DFT-r2SCAN predicts that Y2CH2 (space group P-3m1) has an atomic volume of 14.0 Å3/atom. In experiments on it, the volume is 13.88 Å³/atom (diffraction).
DFT-r2SCAN gives chalcopyrite MgSiP$_2$ an atomic volume of 20.9 Å3/atom. Measurements on MgSiP2 (I-42d) find a volume of 20.65 Å³/atom (diffraction).
DFT-HSE06 predicts that InAlSiO$_4$ (space group #173) has an atomic volume of 15.2 Å3/atom.
DFT-r2SCAN gives BiKF₆ (space group R-3, #148) an atomic volume of 19.1 Å3/atom. Measurements on BiKF6 (P-4c2) find a volume of 17.33 Å³/atom (diffraction).
DFT-r2SCAN predicts that LiLaSb$_2$ (space group #11) has an atomic volume of 27.0 Å3/atom.
DFT-r2SCAN predicts that CuBeAl (space group #74) has an atomic volume of 11.3 Å3/atom.
DFT-r2SCAN predicts that CaMg$_2$ (space group #227) has an atomic volume of 28.3 Å3/atom. In the lab, CaMg2 (P63/mmc) shows a volume of 28.74 Å³/atom (293 K, diffraction).
DFT-r2SCAN gives YAuO2 (space group R-3m) an atomic volume of 16.5 Å3/atom.
r²SCAN+rVV10 gives Cs$_3$BAs$_2$ (space group #71) an atomic volume of 38.9 Å3/atom.
r²SCAN+rVV10 predicts that TiP$_2$S$_6$ (space group #43) has an atomic volume of 24.8 Å3/atom. In the lab, TiP2S6 (Fdd2) shows a volume of 24.13 Å³/atom (diffraction).
DFT-r2SCAN predicts that Ca$_2$NbO$_3$N (space group #29) has an atomic volume of 13.5 Å3/atom.
HSE06+D3 gives La$_2$GeBr$_2$ (space group #166) an atomic volume of 31.9 Å3/atom.
DFT-r2SCAN predicts that PdRh₂U (space group P4/mmm, #123) has an atomic volume of 16.4 Å3/atom.
DFT-r2SCAN predicts that NaLi$_2$P$_2$ (space group #139) has an atomic volume of 17.2 Å3/atom.
DFT-r2SCAN predicts that Au$_2$Sn (space group #62) has an atomic volume of 21.4 Å3/atom.
r²SCAN+U predicts that Li$_2$CoO$_3$ (space group #70) has an atomic volume of 7.9 Å3/atom.
r²SCAN+rVV10 predicts that KTe3 (space group Amm2) has an atomic volume of 34.8 Å3/atom.
DFT-r2SCAN gives Mg$_2$(CO$_3$)I$_2$ (space group #150) an atomic volume of 21.2 Å3/atom.
r²SCAN+rVV10 gives CsSiI$_3$ (space group #221) an atomic volume of 38.6 Å3/atom.
r²SCAN+D4 gives ZnSbAs (space group #33) an atomic volume of 26.8 Å3/atom.
r²SCAN+rVV10 gives La$_2$SnS (space group #194) an atomic volume of 29.8 Å3/atom.
r²SCAN+rVV10 gives NaHgAs (space group #63) an atomic volume of 25.8 Å3/atom.
PBE0 gives LaCd$_2$SbO$_6$ (space group #146) an atomic volume of 13.5 Å3/atom.
DFT-r2SCAN gives diopside (CaMgSi$_2$O$_6$) (space group #15) an atomic volume of 11.0 Å3/atom. In the lab, it shows a volume of 10.98 Å³/atom (diffraction).
DFT-HSE06 gives RaBaSi (space group #62) an atomic volume of 40.7 Å3/atom.
r²SCAN+rVV10 gives LaIBr$_2$ (space group #11) an atomic volume of 33.3 Å3/atom.
DFT-r2SCAN predicts that Ba$_2$Pd (space group #205) has an atomic volume of 41.3 Å3/atom.
r²SCAN+rVV10 predicts that BiI3 (space group Cmcm) has an atomic volume of 39.9 Å3/atom. Experimentally, BiI3 (R-3) has a volume of 42.23 Å³/atom (diffraction).
r²SCAN+rVV10 gives ThAlH (space group #63) an atomic volume of 18.0 Å3/atom.
r²SCAN+rVV10 gives leucite (KAlSi$_2$O$_6$) (space group #88) an atomic volume of 14.4 Å3/atom. In the lab, KAlSi2O6 (I41/a) shows a volume of 14.43 Å³/atom (diffraction).
DFT-r2SCAN gives Ta$_2$Ni$_3$S$_8$ (space group #55) an atomic volume of 18.9 Å3/atom. When it is measured, the volume is 18.10 Å³/atom (diffraction).
DFT-HSE06 gives SrCdGe$_2$O$_6$ (space group #146) an atomic volume of 12.0 Å3/atom.